DFT results

Within ωB97M-V//ωB97X-D3(BJ), gaseous Fe(CO)3(OH2)⁺ (quartet, cation of: aquatricarbonyliron) (remark: a ground state's spin is unsure) is found to have a ΔE_elec (doublet − quartet) of 0.27 eV. Within HSE06 at r²SCAN's lattice, the phosphorus–nitrogen complex (P_Si–N_i) in 4H-carborundum (4H polytype, charge 0, Cs symmetry, local vibrational mode: the 3rd highest of 3, mostly of atoms other than the defect's N and P, in a phonon gap) (remark: its lab check passed, but had no case like this) is found to have a harmonic vibrational frequency of 683 cm-1. An O atom (bonded to 2 In and 1 Ga; 2.44 Å from the defect) at an O vacancy holding two H (charge +2; as one H on metal and a hydroxyl; the missing O was bonded to 3 In and 1 Zn; nearest metals In at 2.1 Å, In at 2.1 Å, In at 2.6 Å, Zn at 2.7 Å and Ga at 3.2 Å) in InGaZnO4 (amorphous, quench rate = 3 K/ps) was studied in HSE06 on r²SCAN geometries (remark: such values missed their lab check; a learned potential made the glass), where its ¹⁷O NMR quadrupolar coupling parameter C_Q equals 5.62 MHz. Within B2GP-PLYP-D3(BJ)//ωB97X-D3(BJ), the gas-phase dissociative ionization e⁻ + MoEtCl → MoEt + Cl⁺ + 2 e⁻ (remark: not checked against measurements) is found to have a 0 K thermochemical limit for the reaction of 17.34 eV. (cyclopentadienyl)tris(dimethylamido)hafnium adsorbed on a full inhibitor layer of pyridine (bound by pyridine → pyridine*; 2.5 per nm²), less one molecule per cell, on Ru(0001) (clean surface) (1.57 nm² supercell, gas pressure 10 Pa) was studied in transition-state theory on r²SCAN+rVV10 (remark: not checked against measurements; with estimated vibrations), where its log10 of the fractional coverage of physisorbed or chemisorbed intact molecules in equilibrium with the gas at 250 °C, not counting reactions equals -0.2. the reaction Ti(CH3CH(CH3)OH)(CH3CH(CH3)O)N* → Ti(CH3CH(CH3)O)N* + CH3CH(CH3)OH* on N/Ti-terminated TiN(100) was studied in RPBE//rev-vdW-DF2 (remark: this method puts whole depositions too far uphill), where its reaction energy E_rxn, non-interacting separate adsorbates equals 0.66 eV. Yttrium in an interstitial position (Y_i) in diamond cubic elemental silicon in Fd-3m (charge +2, spin 1/2, about C3v symmetry, nucleus: Si with 4 Si at 2.33 to 2.54 Å and 1 Y at 2.87 Å, 2.87 Å from the atom with the most spin, mean of 3 alike) was studied in HSE06 (remark: the isotropic part lacks core polarization), where its weakest principal silicon-29 hyperfine coupling equals 1.33 MHz, its intermediate-magnitude principal value of the ²⁹Si hyperfine tensor equals 1.80 MHz and its ²⁹Si A-tensor eigenvalue of greatest magnitude equals -24.0 MHz. An O atom (neighbours Ga at 1.82 Å (which has 3 O), Ga at 1.89 Å (4 O), In at 2.12 Å (6 O); 3.03 Å from the defect) at an O vacancy (charge +1; the missing O was bonded to 1 In and 2 Ga; nearest metals In at 2.1 Å, Ga at 2.2 Å, Ga at 2.4 Å, Ga at 3.2 Å and In at 3.8 Å) in amorphous indium gallium zinc oxide with an atomic ratio of In:Ga:Zn = 3:2:1 was studied in LAK on r²SCAN geometries (remark: not checked against measurements; a learned potential made the glass; this form is never the stable one in HSE06), where its ¹⁷O Fermi contact term equals -74.0 MHz, its smallest-magnitude principal component of the oxygen-17 hyperfine interaction equals -62.8 MHz, its principal ¹⁷O hyperfine coupling constant of intermediate magnitude equals -63.0 MHz and its principal value of A(¹⁷O) with the largest magnitude equals -96.2 MHz. an isolated pair of neutral F and La atoms (lowest electronic state found, spin-unrestricted) was studied in scalar-relativistic MP2 (remark: unlike r2SCAN's), where its Nα − Nβ at R = 0.7 Å equals 0.00, its Nα − Nβ at R = 1 Å equals 0.00 and its Nα − Nβ at R = 1.1 Å equals 0.00. B-substituted AlN in the zinc blende structure, with a B cation site fraction of 8.33% (zero stress, one Al44B4N48 special quasirandom structure (SQS)) was studied in r²SCAN+rVV10 (remark: the same calculation in HSE06 missed its lab check), where its calculated energy band gap (counting any defect levels) equals 3.78 eV. Within PBE0-D3(BJ)/SMD//B3LYP-D4, the reaction of the F⁻ anion with SiF3–OSi(OH)3 (model compound for SiO2) that cleaves the Si–O linkage in water (1 M etchant, 3 more waters treated explicitly, associative channel) (remark: this method missed its lab check) is found to have a relative Gibbs energy of TS4 (Si-O bond breaking, 25 °C, separated reactants set to zero) of -2.5 kJ/mol and a ΔG(separated reactants → product complex) at 25 °C of -25.1 kJ/mol. Ga on Mo's site in MoSi2 in I4/mmm was studied in r2SCAN, where its relaxation volume in a 225-site supercell equals 4.8 Å^3, its shortest defect–Si distance equals 2.67 Å and its QTAIM charge of the Ga defect atom equals 0.33 e. The boron–hydrogen complex (B_Ge–H_i) in germanium-I (most stable configuration of each charge state) was studied in HSE06, where its lowest principal elastic dipole moment at charge 0 (positive sign: defect expands the lattice) equals -6.5 eV, its second-largest principal component of the elastic dipole tensor for charge state 0 (positive if the defect expands the lattice) equals -6.5 eV and its P1 in the 0 charge state (elastic dipole principal values ordered P1 ≥ P2 ≥ P3, positive for dilatation of the crystal) equals -0.8 eV. Within ωB97X-D3(BJ), gaseous MoF4Cl2⁺ (doublet, cation of: dichlorotetrafluoromolybdenum) is found to have a zero-point vibrational energy of 0.350 eV, a lowest vibrational frequency in the harmonic approximation of 99 cm-1 and an ω_max (harmonic) of 799 cm-1. an extra O atom at an interstitial site in a stack of amorphous ZrO2 between TiN(001) electrodes (2.0 Å from the terminating plane of the electrode at interface 2, density per area 8.6×10¹³ cm⁻²) was studied in PBEsol (remark: one site in one model; the defect moves or rebonds away from this site), where its ΔN_Bader of the electrode due to the defect (positive for electrons gained) equals -0.19 and its net Bader charge of the O atom equals -1.27 e. Within r²SCAN on HSE06 geometries, nitrogen incorporated on the oxygen sublattice (N_O) in theta-aluminium oxide (charge 0, spin 1/2, on the O site with 3 Al at a mean 1.79 Å, about Cs symmetry, nucleus: O with 3 Al at 1.75 to 1.88 Å, 2.76 Å from the atom with the most spin, mean of 2 alike) is found to have a ¹⁷O CQ of 2.80 MHz and a Voronoi spin population of the atom of 0.013 electrons. An O atom (bonded to 4 Al at 1.78 to 2.13 Å; 3.1 Å into the amorphous Al2O3 from the interface) in a stack of amorphous Al2O3 on ZnO(11-20) was studied in PBEsol ΔSCF on HSE06 geometries (remark: atoms' shifts narrowly missed their lab check; one small model of the interface; includes this model's interface dipole), where its O 1s core-electron binding energy shift (ΔCEBE), with the ZnO interior average set to zero equals -0.02 eV, its initial-state component of the oxygen 1s chemical shift from the mean peak position inside the ZnO equals -1.18 eV and its final-state contribution to the O 1s core-level shift relative to the mean line inside the ZnO equals 1.16 eV. the bond-breaking step N2H4* → NH2NH* + hydrogen adatom on iridium (111) with a preadsorbed NH density of 7.8 nm⁻² (slab area 1.03 × 10⁻¹⁴ cm² per cell) was studied in harmonic transition-state theory on optB88-vdW//rev-vdW-DF2 (remark: the same calculation in rev-vdW-DF2 missed its lab check on clean surfaces' barriers; any barrier to entering the layer is left out), where its log10 of the reactive sticking coefficient at 300 °C, neglecting site blocking by the layer equals -4.4. the prereaction complex in the gas-phase formation of Al(OSi(CH3)(OSiH3)2)(CH3)2 from Al(CH3)3 and Si(O)(OSiH3)2 (singlet; second reactant: a molecular model of a silanone, which is an Si=O; surface modeled: silica) was studied in ωB97X-D3(BJ), where its r(Al–C) of the scissile bond equals 1.97 Å, its Mayer bond order of the reaction's scissile Al–C bond equals 1.01, its Al–O distance (bond formed in the reaction) equals 4.65 Å, its Al-O Mayer bond order (bond formed by the reaction) equals 0.00, its Si–C distance (bond formed in the reaction) equals 2.86 Å and its Si-C Mayer bond order (bond formed by the reaction) equals 0.12. Within ωB97M-V//ωB97X-D3(BJ), gaseous GaF3(SMe2) (name: (dimethyl sulfide)trifluorogallium) is found to have an energy change on geometry relaxation after vertical ionization of the neutral (cation breaks into loosely associated fragments) of -1.45 eV. Within ωB97M-V//ωB97X-D3(BJ), gaseous CoH2(CO)3 (remark: a species has a lower, rearranged form) is found to have a ground-state spin multiplicity (2S+1) of 2. the Ruddlesden-Popper phase Ca4Hf3O10 (stress-free P21/c structure, axes of the undistorted Ruddlesden-Popper cell, a ≤ b) was studied in LDA (remark: not checked against measurements; the Ruddlesden-Popper cell can't hold tilts that may lower it), where its mean interoctahedral B–X–B bond angle equals 145.5 deg and its maximum deviation from 90° of the angles between lattice vectors equals 1.9 deg. Within ωB97M(2)//PBE0-D3(BJ), the gas-phase reaction BF → B + F (remark: not checked against measurements) is found to have a BDE at 298 K of 758.2 kJ/mol. the dissociation of adsorbed CH3N(CH3)CHC(CH2)O into adsorbed CH3N(CH2)CHC(CH2)O and H on Cu(111) was studied in harmonic transition-state theory on RPBE//rev-vdW-DF2, where its decadic logarithm of the forward rate coefficient in s⁻¹ at 200 °C equals 4.3, its decadic logarithm of the forward rate coefficient in s⁻¹ at 300 °C equals 5.8, its decadic logarithm of the forward rate coefficient in s⁻¹ at 400 °C equals 6.9 and its log₁₀(k_−1/s⁻¹), reverse step, per site with θ = 1 for each reacting adsorbate, T = 300 °C equals 11.3. Cd3 Y1 in Fm-3m was studied in RPBE, where its a equals 7.300 Å. Experimentally, it has a = 7.412 Å (diffraction). charge-compensated Gd-doped tetragonal HfO2 (P42/nmc) with Gd on 12.5% of cation sites and vacancies on 3.12% of O sites (on a (001) polar-phase template at -2% epitaxial strain, in its own energetically favored orientation, one Hf28Gd4O62 quasirandom configuration) was studied in HSE06 on r²SCAN+rVV10 geometries (remark: not checked against measurements; the tetragonal cell is distorted, and is tetragonal only on average; 4f levels left out), where its calculated energy band gap (counting any defect levels) equals 5.95 eV. Within harmonic transition-state theory on rev-vdW-DF2, the surface step C2H5* + O* → CH3CH* + OH* on the (111) face of nickel (remark: this method missed its lab check on barriers) is found to have a log10 of the forward rate constant in s⁻¹ at 200 °C, per site at unit coverages of 1.8, a log10 of the forward rate constant in s⁻¹ at 300 °C, per site at unit coverages of 3.8, a log10 of the forward rate constant in s⁻¹ at 400 °C, per site at unit coverages of 5.2 and a log₁₀(k_−1/s⁻¹), reverse step, per site with θ = 1 for each reacting adsorbate, T = 300 °C of 3.0. the decomposition of adsorbed Mo(NH3)(CO)3 to adsorbed Mo(NH3)(CO)2 and CO over the Mo/N-terminated (001) surface of β-Mo2N was studied in r²SCAN+rVV10//rev-vdW-DF2 (remark: this method puts whole depositions too far uphill; the surface itself rearranges), where its reaction energy E_rxn, non-interacting separate adsorbates equals -0.57 eV. Within scalar-relativistic PBE0, a pair of neutral W and Os atoms in vacuum (vs. Ecm, classical scattering on the repulsive part of V(r), lowest state found) (remark: not checked against measurements) is found to have a diffusion cross-section Q⁽¹⁾ at E = 100 eV of 5.02 Å², a diffusion cross-section Q⁽¹⁾ at E = 300 eV of 3.49 Å², a diffusion cross-section Q⁽¹⁾ at E = 1000 eV of 2.15 Å² and a diffusion cross-section Q⁽¹⁾ at E = 3000 eV of 1.28 Å². A Zn atom (bonded to 4 O; 2.42 Å from the defect) at interstitial H (charge -1; as H on metal; nearest metals In at 1.9 Å, Zn at 1.9 Å, Zn at 2.4 Å, In at 2.5 Å and Ga at 3.2 Å) in amorphous In-Ga-Zn oxide (In:Ga:Zn = 5:1:6) was studied in HSE06 on r²SCAN geometries (remark: such values missed their lab check; a learned potential made the glass; usually not the lowest form at this charge), where its ⁶⁷Zn quadrupole coupling constant (C_Q) equals 11.3 MHz. NH3 on GaAs(100) (2×2) with As dimers each bearing a single H (coverage 0.78 × 10¹⁴ cm⁻², molecular state) was studied in rev-vdW-DF2//r²SCAN+rVV10 (remark: not checked against measurements), where its adsorption energy (negative if bound) equals -0.28 eV. Within LAK with a full core hole on r²SCAN geometries, an O atom (neighbours Ga at 1.79 Å (which has 4 O), Zn at 1.93 Å (4 O), Zn at 1.94 Å (4 O); 3.59 Å from the defect) at an O vacancy (charge +2; the missing O was bonded to 1 In, 1 Ga and 2 Zn; nearest metals Ga at 2.0 Å, Zn at 2.1 Å, Zn at 2.6 Å, In at 2.7 Å and Zn at 3.2 Å) in amorphous indium gallium zinc oxide with an atomic ratio of In:Ga:Zn = 1:1:4 (remark: such values missed their lab check; a learned potential made the glass; includes a lasting rearrangement of the glass) is found to have an O K-edge absorption onset shift relative to the same atom without the defect of -1.04 eV and an O K-edge absorption centroid shift relative to the same atom without the defect of 0.18 eV.